Calculated properties

[PBE] FeNiO3 (space group R-3), ε_biax = +2% in the (10-10) plane: magnetic moment per atom = 0.38 Bohr magnetons per atom
[GW (G₀W₀@PBE)] Sb2SeTe2 (space group R3m): calculated smallest direct gap = 0.240 eV [measured: Sb2SeTe2 (R-3m): band gap 0.34 eV (296 K, optical transmission)]
[PBE] A-type gadolinium(III) oxide, -3% [11-20] uniaxial strain: magnetic moment per atom = 2.80 Bohr magnetons per atom
[PBEsol] Co3Cu3Al2 (space group R-3m): E_f = -0.12 eV per atom
[PBEsol] GaAlNP (space group P3m1), P = 6 GPa: lattice parameter along the a axis = 3.445 Å, cell parameter along the c axis = 11.49 Å, density = 3.986 g/cm^3, average nearest-neighbor distance ⟨dNN⟩ = 2.043 Å, shortest Al nearest-neighbour distance = 1.872 Å, maximum distance from Al to its first-shell neighbors = 2.298 Å
[LDA] A15 V3Ge: volume = 12.7 Å³ per atom [measured: volume 13.65 Å³/atom (diffraction)]
[PBE] Cs2FeCdC6N6 (space group Fm-3m), -2.4% biaxial strain in the (001) plane: E_strain = 8.133 meV/atom, mean in-plane stress (negative in compression) = -2.885 GPa
[PBEsol] AgNiPdSn (space group Amm2): E_f = -0.22 eV per atom